Simulation summary

rev-vdW-DF2 gives CuAlSe$_2$ (Amm2) an electronic DOS in a window of about ±0.4 eV centered on the Fermi energy of 0.204 states/eV per atom.

GGA-PBEsol gives a neutral Si vacancy (VSi) (site 3 of 5) in Si$_5$C$_4$Ge (Cm) (supercell of 30 atoms) an electronic DOS in a window of about ±0.4 eV centered on the Fermi energy of 0.209 states/eV per atom.

LDA gives a freestanding sheet of ZrTe$_2$ (P-3m1) (1-layer-thick film) (remark: doubtful: it includes the strain energy of another functional's geometry) an E$_f$ of -0.80 eV atom⁻¹.

r²SCAN+rVV10 predicts that the (100) surface of ThFe2CSi (Cmcm) (7.7 Å film) has a net magnetization of 0.39 Bohr magnetons per atom.

GGA-PBE predicts that the (100) surface of TiNbGe2Si2 (C2) (4.3 Å film) has an average nearest-neighbor distance of 2.549 Å, a slab thickness d between the centres of the outermost atoms of 2.540 Å and a smallest interatomic separation of 2.461 Å.

HSE gives orthorhombic MgSiN2 (Pna21) a calculated lowest direct band-gap energy E$_{dir}$ of 5.809 eV. Measurements on MgSiN2 (Pna21) find a smallest direct gap of 6.35 eV (film, optical transmittance).

GGA-PBE gives Al substituting for Ge (site 1 of 2) in HfTiGe2O8 (I-4m2) (1 in 4) a net μ$_{spin}$ per cell of 0.999 μ_B and a largest local magnetic moment (spin contribution) of 0.129 μ_B.

LDA gives the (010) face of CdSb (Pbca) (slab thickness = 8.2 Å) an electron affinity of 4.11 eV.

LDA predicts that a neutral Pt vacancy (VPt) in Sn$_2$PtS$_4$Se$_2$ (P-3m1) (36-atom host supercell, chemical potentials taken from the elemental phases) (remark: doubtful: it includes the strain energy of another functional's geometry) has a formation enthalpy of 3.86 eV.

r²SCAN predicts that W has an electronic DOS in a window of about ±0.4 eV centered on the Fermi energy of 0.418 states/eV per atom, a polarization-averaged intraband plasma energy of 7.667 eV and an orientation-averaged ρλ product of 8.633 10⁻¹⁶ Ω m². Experimentally, it has a plasma energy of 6.4 eV. Experimentally, W (Im-3m) has a product of resistivity and mean free path of 10.1 10⁻¹⁶ Ω m² (film, by Fuchs' model, Fuchs-Sondheimer fit of resistivity against thickness).

LDA predicts that a freestanding sheet of Hf$_3$Se$_5$Te (R3) (1-layer-thick film) (remark: doubtful: it includes the strain energy of another functional's geometry) has an E$_f$ of -1.19 eV atom⁻¹.

GGA-PBEsol gives Ag$_2$TaNbO$_6$ (R-3) a volume per atom of 11.9 Å3/atom.

r²SCAN predicts that the (100) surface of LaPd2Sb2 (P4/nmm) (7.0 Å film) (remark: doubtful: it includes the strain energy of another functional's geometry) has a surface energy σ of 0.87 J m⁻².

GGA-PBEsol predicts that PbSi3GeC5 (R3m) has a volume per atom of 12.0 Å3/atom.

MS2 gives a freestanding sheet of TaS$_2$ (R-3m) (3 layers thick) (remark: doubtful: the differences between the cells may be largely numerical noise or rounding) an electronic DOS in a window of about ±0.2 eV centered on the Fermi energy of 0.466 states/eV per atom.

GGA-PBEsol predicts that the (100) surface of SnSiO4 (Pmn21) (8.9 Å film) has an average nearest-neighbor distance of 1.813 Å, a slab thickness d between the centres of the outermost atoms of 8.241 Å and a smallest interatomic separation of 1.643 Å.